Simulation summary

AM05 run on cubic ErPt₃ (Pm-3m) finished: lattice parameter along the a axis = 4.030 angstrom; vs observed: a = 4.052 Å (X-ray powder diffraction)
rVV10 run on antifluorite Mg2Ge (Fm-3m) finished: lattice parameter along the a axis = 6.432 angstrom; vs observed: a = 6.38 Å (antifluorite, 298 K)
HSE06+D3 run on monoclinic Rb₅Li₆B₁₁O₂₂ (C2) finished: lattice parameter along the a axis = 11.522 angstrom, lattice parameter b = 7.049 angstrom, c = 13.581 angstrom, β angle = 106.68 °
HSEsol run on trigonal CaMg₂Bi₂ (P-3m1) finished: lattice parameter along the a axis = 4.719 angstrom, c = 7.614 angstrom; vs observed: a = 4.733, c = 7.678 Å (CaAl2Si2 type, trigonal, 300 K, neutron powder diffraction)
DFT (LDA) run on monoclinic zirconium chloride (P2/c) finished: lattice parameter along the a axis = 6.144 angstrom, lattice parameter b = 7.147 angstrom, c = 6.074 angstrom, β angle = 109.17 °; vs observed: a = 6.361, b = 7.407, c = 6.256 Å (X-ray diffraction, on the paper's own axes)
revPBE+D3 run on orthorhombic nickelous sulfate (Cmcm) (remark: D3 may have made this false) finished: lattice parameter along the a axis = 5.217 angstrom, lattice parameter b = 7.873 angstrom, c = 6.302 angstrom; vs observed: a = 5.155, b = 7.842, c = 6.338 Å (diffraction, on the paper's own axes)
AM05 run on portlandite (calcium dihydroxide) finished: lattice parameter along the a axis = 3.581 angstrom, c = 4.894 angstrom; vs observed: a = 3.592, c = 4.906 Å (portlandite)
r2SCANh run on monoclinic tetraboron carbide (Cm) finished: lattice parameter along the a axis = 8.737 angstrom, lattice parameter b = 5.586 angstrom, c = 5.037 angstrom, β angle = 118.80 °
DFT-r2SCAN run on D022 vanadium trialuminide finished: lattice parameter along the a axis = 3.744 angstrom, c = 8.240 angstrom; vs observed: a = 3.78, c = 8.321 Å (D022)
PBE+D3 run on α-hexaboron monoxide finished: lattice parameter along the a axis = 5.363 angstrom, c = 12.221 angstrom; vs observed: a = 5.386, c = 12.319 Å (diffraction)
LAK run on cubic strontium dinitrate (Pa-3) finished: lattice parameter along the a axis = 7.748 angstrom; vs observed: a = 7.83 Å (G2_1 type, cubic)
MS2 run on CaCu5-type lanthanum pentanickel finished: lattice parameter along the a axis = 4.941 angstrom, c = 3.908 angstrom; vs observed: a = 5.015, c = 3.97 Å
MS2 run on blue vitriol (CuSO₄·5H₂O) finished: lattice parameter along the a axis = 5.978 angstrom, lattice parameter b = 6.063 angstrom, c = 10.860 angstrom, α = 77.59 °, β angle = 82.12 °, γ = 73.01 °; vs observed: a = 5.968, b = 6.096, c = 10.637 Å (single crystal, 100 K, single-crystal X-ray diffraction, on the paper's own axes)
DFT-PBE run on A15 V₃Sn (Pm-3n) finished: lattice parameter along the a axis = 4.962 angstrom; vs observed: a = 4.96 Å (beta-W type, polycrystal, X-ray diffraction)
rev-vdW-DF2 run on dhcp La (P63/mmc) finished: lattice parameter along the a axis = 3.702 angstrom, c = 11.847 angstrom; vs observed: a = 3.75 Å (hexagonal)
DFT-r2SCAN run on rhodochrosite (manganous carbonate) (R-3c) finished: lattice parameter along the a axis = 4.772 angstrom, c = 15.580 angstrom; vs observed: a = 4.768, c = 15.635 Å (rhodochrosite, single crystal, X-ray diffraction)